[PBE] monoclinic W9Ge6Si10Sb2 in C2/m, far pair: minimum distance between the two antimony atoms = 4.254 Å
[PBE+D3(BJ)] trigonal ZrTe2 (zirconium ditelluride) in P-3m1, under -0.75% of biaxial strain in the (0001) plane: unit-cell parameter a = 3.846 Å, lattice constant c = 6.565 Å [expt.: unstrained ZrTe2 (hexagonal, P-3m1): a = 3.952, c = 6.66 Å]
[MACE-MPA-0 (machine-learned potential)] orthorhombic ordered Ga0.125Al0.875N in Pmm2, neutral aluminum-site vacancy (site 4 of 5), 32-atom cell, from the pure elements: formation enthalpy = 8.26 eV
[PBE] rhombohedral SnMg2GeO6 in R3, neutral antisite tin on the germanium sublattice, 40-atom cell, from the pure elements: formation enthalpy = 0.35 eV
[PBE] monoclinic TaAlSr4O8 in C2/m, nitrogen atom occupying an oxygen lattice site (next to 1 Ta), 6.25% N: theoretical largest spacing between adjacent energy levels near the Fermi level = 2.366 eV, theoretical ε(lowest unoccupied) − ε(highest occupied) = 0.581 eV
[r2SCAN] C15 HfZn2 in Fd-3m: density of states N(E) averaged over approximately E_F ± 0.4 eV = 0.896 states/eV per atom
[PBEsol] tetragonal FeMnBa2O6 in P4/mmm: density of states N(E) averaged over approximately E_F ± 0.4 eV = 0.348 states/eV per atom, spin polarisation in the vicinity of the Fermi level = 38.14 %, modulus of rigidity (Hill average) = 102.0 GPa, E_VRH = 252.1 GPa, elastic constant C11 = 263.1 GPa, elastic constant C12 = 105.5 GPa
[r2SCAN] B19 IrW(100) slab, 8.9 Å film: density of states N(E) averaged over approximately E_F ± 0.2 eV = 0.730 states/eV per atom
[HSE06] In2PAs in P213, (001) surface, 3.7 Å film: theoretical energy gap = 2.49 eV
[MACE-MPA-0 (machine-learned potential)] monoclinic GaAlSc2Mg2O8 in Pm: bulk modulus = 160 GPa
[PBE] cubic indium nitride: maximum phonon frequency at Γ (simulation cell) = 539.0 1/cm
[r2SCAN] Ag in Fm-3m, (001) surface, 6.2 Å film: γ_surf = 1.02 J/m2 [expt.: Ag (Fm-3m): mean surface energy 1.14 J/m² (crystal-vapour)]
[HSE06@PBE] monoclinic ordered Ge0.5Si0.5O2(001) slab in C2, 12.7 Å film: VBM depth below vacuum = 9.62 eV
[PBEsol] tetragonal TaP (tantalum phosphide) in I41md: unit-cell parameter a = 3.313 Å, lattice constant c = 11.30 Å, crystallographic density D_x = 11.35 g/cm³, average distance from each atom to its closest neighbor = 2.512 Å, closest atom–atom distance = 2.512 Å [expt.: a = 3.32, c = 11.34 Å (body-centred tetragonal, non-centrosymmetric, single crystal, 300 K, x-ray diffraction), density 11.143 g/cm³ (X-ray)]
[SevenNet-l3i5 (machine-learned potential)] orthorhombic VNbO5 in Pmn21: minimum optical phonon frequency ω_min at the Γ point (imaginary modes negative) = 19.63 1/cm
[r2SCAN] delta-TiH2 in Fm-3m, (110) surface, 6.2 Å film (remark: doubtful: it includes the strain energy of another functional's geometry): γ_surf = 1.77 J/m2
[r2SCAN] hexagonal Al5Co2 in P63/mmc, zinc atom occupying an aluminum lattice site (next to 10 Al and 3 Co), 1 in 20: unit-cell parameter a = 7.598 Å, lattice constant c = 7.518 Å, mean distance between the dopant and its 13 nearest neighbours = 2.785 Å, volumetric strain based on volume per atom = -0.208 %
[PBE] orthorhombic FeMo(010) slab in Cmme, 4.2 Å film: density of states N(E) averaged over approximately E_F ± 0.2 eV = 1.058 states/eV per atom, spin polarisation in the vicinity of the Fermi level = -28.53 %, highest spin moment of any atom = 2.604 Bohr magnetons
[PBEsol] orthorhombic TiHfN in Pmn21: formation energy from the elements = -1.40 eV per atom
[r2SCAN] orthorhombic Ga2NAs(100) slab in Pmn21, 3.6 Å film: average distance from each atom to its closest neighbor = 1.993 Å, slab thickness between the outermost nuclei = 2.952 Å, closest atom–atom distance = 1.852 Å
[PBE] tetragonal SnHfO4 in P-421m: formation energy from the elements = -2.57 eV per atom
[PBE+D3(BJ)] monoclinic NbSeTe in Cm, neutral tellurium-site vacancy (site 1 of 3), 27-atom cell: average outward relaxation of the first-neighbor shell around the defect = 0.085 Å, largest displacement magnitude among host-lattice atoms = 0.161 Å
[MACE-MPA-0+D3(BJ) (machine-learned potential)] rhombohedral NbTaLi2O6 in R3: modulus of rigidity (Hill average) = 76.27 GPa, E_VRH = 188.6 GPa, enthalpy of mixing ΔH_mix from the R3c end members LiNbO3 and LiTaO3 = -6.309 meV per atom, isotropic Poisson ratio (VRH) = 0.236, speed of sound (longitudinal, polycrystalline) = 6.076 km/s, polycrystalline transverse sound velocity = 3.571 km/s
[PBE+D3(BJ)] trigonal ordered GaTe0.5Se0.5 in P3m1, antimony atom occupying a tellurium lattice site (site 2 of 2), 1 in 8: unit-cell parameter a = 3.941 Å, lattice constant c = 16.01 Å, mean distance between the dopant and its 3 nearest neighbours = 2.623 Å, volumetric strain based on volume per atom = -1.146 %